- Ti₂NiB₂ (space group Cmmm, No. 65): DFT-r2SCAN heat of formation -0.81 eV per atom
- Bi₃AsTe₆ (space group R3m, No. 160): vdW-DF-cx D_calc 7.58 g/cm^3, E_hull (compound itself excluded from the hull) 13 meV atom⁻¹
- Y₂FeCrO₆ (space group P2₁/c, No. 14): r²SCAN+rVV10 particle elongation (Gibbs–Wulff construction) 1.02, flatness of the minimum-surface-energy crystal shape 1.02, relative area of the most exposed facet family in the Wulff construction 32 %, Wulff-averaged surface energy 1.758 J m-2, 5 nm particle formation energy -2.913 eV per atom, ECS sphericity 0.92
- PuGa₄ (space group Imma, No. 74): DFT-r2SCAN largest atom-resolved magnetic moment 5.00 μ_B, magnetisation μ0M 0.00 T, modulus of the electron spin polarization P(EF) 0.00 %, energy of the lowest non-ferromagnetic order relative to the ferromagnetic state -61 meV per magnetic atom
- Li₂BaBi₂ (space group I4/mmm, No. 139): r²SCAN+rVV10 G-modulus 22 GPa, E-modulus 53 GPa
- Sc2Zr2Co2In5 (space group P2/m), (001) surface, slab: large: DFT-r2SCAN N adsorption energy (r2SCAN) -1.26 eV
- Sc₅O (space group C2/c, No. 15): DFT-r2SCAN (remark: the magnetic order is undecided) largest atom-resolved magnetic moment 0.08 μ_B, magnetisation μ0M 0.08 T, modulus of the electron spin polarization P(EF) 4 %
- ZnGeC8O8N12H20Cl4 (space group P-1): HSE06+D3 magnetic moment 0.00 μB/atom
- CoV₂Se₄ (space group C2/m, No. 12): DFT-r2SCAN calculated Eg (direct) 0.12 eV, calculated electronic band gap Eg with SOC included 0.12 eV
- Ag₂CdSiS₄ (space group Pc, No. 7): DFT-r2SCAN ε_elec from r2SCAN 5.77
- Ti₃MoC₃ (space group Cmcm, No. 63), He interstitial: DFT-r2SCAN Eb of one added He atom -3.02 eV, ΔV_rel(He_i) 4.4 Å3, He-induced change in net cell magnetic moment (one atom added) 0.00 μ_B
- LuRuB₂ (space group Pnma, No. 62): DFT-r2SCAN volume per atom 11.9 Å³/atom; vs experiment: volume 11.93 Å³/atom (diffraction)
- (101̄0)-oriented AlHf₃N₂ surface (space group P6₃/mmc, No. 194): DFT-r2SCAN surface energy σ 1.81 J m-2
- FeRh₄ (space group I4/m, No. 87): DFT-r2SCAN volume per atom 13.5 Å³/atom
- CaGa₂As₂O₇ (space group R32, No. 155): r²SCAN+rVV10 D_calc 4.07 g/cm^3, E_hull (compound itself excluded from the hull) 38 meV atom⁻¹, atomisation energy per atom 4.85 eV per atom
- Mg₁₆In₈AsP₇N₃₂ (space group Cm, No. 8): r²SCANh heat of formation -0.83 eV per atom
- Ba2ZnSe3 (space group Pnma): DFT-r2SCAN magnetic moment 0.00 μB/atom
- Sr₃CaS₄ (space group Cmmm, No. 65): r²SCAN+rVV10 G-modulus 38 GPa, E-modulus 92 GPa
- In2SiTe6 (space group C2/c): r²SCAN+rVV10 compression modulus 16 GPa
- HfFe₆Ge₄Si₂ (space group P6/mmm, No. 191): DFT-r2SCAN magnetic moment 0.00 μB/atom
- (211̄)-oriented Ti₅N₂ surface (space group C2/c, No. 15): DFT-r2SCAN surface energy σ 2.40 J m-2
- Cr₄Sn₃Ru(PO₄)₈ (space group Cm, No. 8): DFT-HSE06 heat of formation -2.07 eV per atom
- Ba₂Sr₂Bi₂S (space group I4/mmm, No. 139): r²SCAN+rVV10 magnetic moment 0.00 μB/atom
- TlNdTe₄ (space group P4/nbm, No. 125): HSE06+D3 D_calc 7.42 g/cm^3, E_hull (compound itself excluded from the hull) 26 meV atom⁻¹
- Ti₄BN₂ (space group Cmcm, No. 63): DFT-r2SCAN volume per atom 11.1 Å³/atom
- Cu2ZnSiTe3S (space group Cm), Cr on Si's site: the study of a defect (r²SCAN, against HSE06's band edges) ΔHf of the defect at EF = E_VBM + Eg/2 in its most favorable growth limit 0.93 eV, ΔHf of the defect at EF = E_VBM + Eg/2 on its energetically preferred site, in its most favorable growth limit 0.93 eV
- perovskite LaYO₃: DFT-HSE06 calculated Eg (direct) 6.36 eV, D_calc 6.04 g/cm^3, E_hull (compound itself excluded from the hull) 31 meV atom⁻¹
- (110)-oriented LaRhGa₃ surface (space group Cmcm, No. 63): RPBE adsorption energy of OH calculated with the RPBE functional -0.67 eV
- FeIrBr6 (space group P-31c): r²SCAN+U+rVV10 compression modulus 22 GPa
- V₂₀RuSi₄C₇ (space group Cmm2, No. 35): r²SCAN, harmonic lowest zone-center optical phonon frequency from r2SCAN (imaginary modes shown as negative) -119 cm⁻¹, highest zone-centre mode frequency from r²SCAN, neglecting LO–TO splitting 639 cm⁻¹, lowest phonon frequency at cell-doubling wave vectors from r2SCAN (negative values denote imaginary modes) -136 cm⁻¹, largest imaginary phonon frequency (r2SCAN, given as negative, 0 if none) -136 cm⁻¹, highest frequency in the r²SCAN phonon dispersion 646 cm⁻¹
- Zr7TcO16 (space group P1): DFT-r2SCAN G-modulus 89 GPa, E-modulus 224 GPa
- ZrGeTe (space group P4/nmm, No. 129): DFT-PBEsol magnetic moment 0.00 μB/atom